Rb<sub>2</sub>AuCl [R-3m], Se-on-Cl substitution (Se<sub>Cl</sub>), substitution level 1/7 by DSH (remark: doubtful) → calculated largest gap near E<sub>F</sub> 2.635 eV
Cd<sub>2</sub>OS [Cm], Se-on-S substitution (Se<sub>S</sub>) (site 1 of 2), doped with 12.5% selenium by HSE06 → calculated largest gap near E<sub>F</sub> 1.036 eV, calculated energy gap between occupied and unoccupied states 1.036 eV
LaCrF<sub>6</sub> [Fm-3m], neutral Cr-on-La antisite defect (Cr<sub>La</sub>), 32 atoms per supercell by HSE03 → calculated largest gap near E<sub>F</sub> 3.415 eV, calculated energy gap between occupied and unoccupied states 3.415 eV, total magnetic moment per cell 15 μB, largest local spin magnetic moment μ<sub>spin</sub> 2.716 μB
Sn<sub>2</sub>Ge<sub>5</sub>Si<sub>9</sub> [P1] by vdW-DF-C09 → calculated largest gap near E<sub>F</sub> 0.222 eV, calculated energy gap between occupied and unoccupied states 0.222 eV
HInO<sub>2</sub> [P2<sub>1</sub>3], Cd-on-In substitution (Cd<sub>In</sub>), substitution level 1/8 by r2SCAN+rVV10 → calculated largest gap near E<sub>F</sub> 2.146 eV, calculated energy gap between occupied and unoccupied states 0.000 eV [measured: HInO2 (Pmn21): optical gap 3.7 eV (at an unstated temperature, by diffuse reflectance, on a powder)]
LiLa2FeO6 [R-3], Ag substituting for Fe, 1 in 4 by r2SCAN (remark: not the ground state) → calculated largest gap near E<sub>F</sub> 1.383 eV, calculated energy gap between occupied and unoccupied states 1.383 eV
Ga2MnWO8 [Cmmm], neutral native oxygen interstitial (O_i), 24-atom cell by HSE06 → calculated largest gap near E<sub>F</sub> 2.322 eV, calculated energy gap between occupied and unoccupied states 2.322 eV, total magnetic moment per cell 6 μB, largest local spin magnetic moment μ<sub>spin</sub> 2.909 μB
B<sub>3</sub>N<sub>2</sub>As [R32], O-on-N substitution (O<sub>N</sub>) (site 2 of 2), doped with 6.25% oxygen by HSE06+D3(BJ) → calculated largest gap near E<sub>F</sub> 1.642 eV, calculated energy gap between occupied and unoccupied states 0.000 eV
WMoS<sub>3</sub>Se [Cm], neutral Mo interstitial (Mo<sub>i</sub>), 36 atoms per supercell by rVV10 → calculated largest gap near E<sub>F</sub> 0.327 eV, calculated energy gap between occupied and unoccupied states 0.130 eV
PbZn<sub>3</sub>S<sub>4</sub> [P-43m] by HSE06 → calculated largest gap near E<sub>F</sub> 1.530 eV, calculated energy gap between occupied and unoccupied states 1.530 eV
HfSn<sub>3</sub>O<sub>8</sub> [Cm], Nb-on-Sn substitution (Nb<sub>Sn</sub>) (site 1 of 3), substitution level 1/9 by r2SCAN+D3(BJ) (remark: doubtful: a missing or small moment may come from starting with too little spin, or none) → calculated largest gap near E<sub>F</sub> 3.201 eV, calculated energy gap between occupied and unoccupied states 0.000 eV
Sn<sub>3</sub>GeO<sub>8</sub> [Cm], neutral O interstitial (O<sub>i</sub>), 36 atoms per supercell by DD-r2SCANH → calculated largest gap near E<sub>F</sub> 5.262 eV, calculated energy gap between occupied and unoccupied states 5.262 eV
SrO<sub>6</sub>Br<sub>2</sub> [Cc] by DD-RSH-CAM → calculated largest gap near E<sub>F</sub> 8.031 eV, calculated energy gap between occupied and unoccupied states 8.031 eV
AsOF [Cc], P substituting for As, 1 in 12 by r2SCAN+rVV10 → calculated largest gap near E<sub>F</sub> 4.260 eV, calculated energy gap between occupied and unoccupied states 4.260 eV
tetradymite-type Sb2SeTe2 [R-3m], As substituting for Sb, 7.14% As by HSE06+D3 → calculated largest gap near E<sub>F</sub> 0.344 eV, calculated energy gap between occupied and unoccupied states 0.344 eV [measured: undoped Sb2SeTe2 (R-3m): band gap 0.34 eV (296 K, optical transmission)]
VSe<sub>2</sub>, I-on-Se substitution (I<sub>Se</sub>) in a sheet, doped with 12.5% iodine by optB86b-vdW+U (remark: doubtful) → calculated largest gap near E<sub>F</sub> 0.335 eV
GeS<sub>2</sub> [I-42d] by HSE06 → calculated largest gap near E<sub>F</sub> 3.731 eV, calculated energy gap between occupied and unoccupied states 3.731 eV [measured: GeS2 (amorphous): optical gap 3.15 eV]
cubic BaSnO<sub>3</sub> by DD-r2SCANH → calculated largest gap near E<sub>F</sub> 3.668 eV, calculated energy gap between occupied and unoccupied states 3.668 eV [measured: band gap 3.0 eV]
SnS<sub>2</sub> [Fd-3m] by DD-RSH-CAM → calculated largest gap near E<sub>F</sub> 2.536 eV, calculated energy gap between occupied and unoccupied states 2.536 eV [measured: SnS2 (hexagonal, P-3m1): band gap 2.3 eV]
chalcopyrite MgGeP<sub>2</sub>, Bi-on-Mg substitution (Bi<sub>Mg</sub>), substitution level 1/10 by optB86b-vdW → calculated largest gap near E<sub>F</sub> 0.559 eV, calculated energy gap between occupied and unoccupied states 0.000 eV [measured: undoped MgGeP2 (sphalerite, F-43m): band gap 2.0 eV]
Ag2CdSnS4 [Pmn21], Si substituting for Sn, 1 in 4 by revM06 → calculated largest gap near E<sub>F</sub> 3.118 eV, calculated energy gap between occupied and unoccupied states 3.118 eV
CdI2-type SiS2 [P-3m1], Se substituting for S, 5.56% Se by M11 → calculated largest gap near E<sub>F</sub> 6.384 eV, calculated energy gap between occupied and unoccupied states 6.384 eV
CdZn<sub>7</sub>S<sub>6</sub>Se<sub>2</sub> [P1], P-on-Se substitution (P<sub>Se</sub>) (next to 4 Zn), substitution level 1/4 by PBEsol → calculated largest gap near E<sub>F</sub> 1.326 eV, calculated energy gap between occupied and unoccupied states 0.000 eV
InGa3N4 [P-4m2] by WC → calculated largest gap near E<sub>F</sub> 0.949 eV, calculated energy gap between occupied and unoccupied states 0.949 eV [measured: In0.25Ga0.75N (alloy, wurtzite, P63mc): band gap 2.71 eV (film, spectroscopic ellipsometry)]
Ga<sub>2</sub>AlBAs<sub>4</sub> [P-42m], Ge-on-Al substitution (Ge<sub>Al</sub>), substitution level 1/8 by SCAN+rVV10 → calculated largest gap near E<sub>F</sub> 0.717 eV, calculated energy gap between occupied and unoccupied states 0.000 eV
Ga<sub>4</sub>P<sub>3</sub>As [I-42m], Zn-on-Ga substitution (Zn<sub>Ga</sub>), doped with 6.25% zinc by HSE06 → calculated largest gap near E<sub>F</sub> 1.899 eV, calculated energy gap between occupied and unoccupied states 0.000 eV [measured: GaP0.75As0.25 (alloy, F-43m): band gap 2.12 eV (300 K, indirect, single-crystal epitaxial film, optical measurement)]
tetragonal YOCl [P4/nmm], neutral Y monovacancy (V<sub>Y</sub>), 24 atoms per supercell by PBEsol → calculated largest gap near E<sub>F</sub> 4.292 eV, calculated energy gap between occupied and unoccupied states 0.000 eV
Na<sub>4</sub>AuCoO<sub>5</sub> [Cmcm], neutral Au monovacancy (V<sub>Au</sub>), 44 atoms per supercell by optB88-vdW → calculated largest gap near E<sub>F</sub> 0.325 eV, calculated energy gap between occupied and unoccupied states 0.102 eV
Sc5InN6 [Pmmm], O substituting for N (site 2 of 4), 1 in 12 by HSE06 (remark: doubtful: the k-mesh, or the interpolation on it, may be too coarse) → calculated largest gap near E<sub>F</sub> 1.411 eV
BaCoSO [P2<sub>1</sub>/m], Na-on-Ba substitution (Na<sub>Ba</sub>), substitution level 1/8 by r2SCANh → calculated largest gap near E<sub>F</sub> 1.327 eV, calculated energy gap between occupied and unoccupied states 1.327 eV, total magnetic moment per cell 1 μB, largest local spin magnetic moment μ<sub>spin</sub> 2.724 μB [measured: undoped BaCoSO (Cmcm): band gap 1.3 eV (single crystal, 295 K, optical conductivity from reflectance)]
Ag3PSe4 [I-42m], Zn substituting for Ag (site 1 of 2), 1 in 12 by HSE06 → calculated largest gap near E<sub>F</sub> 0.550 eV, calculated energy gap between occupied and unoccupied states 0.000 eV
Ca<sub>2</sub>Hf<sub>2</sub>Ge<sub>2</sub>O<sub>9</sub>Cl [P1], middle pair by MS0 → calculated largest gap near E<sub>F</sub> 2.745 eV, calculated energy gap between occupied and unoccupied states 2.745 eV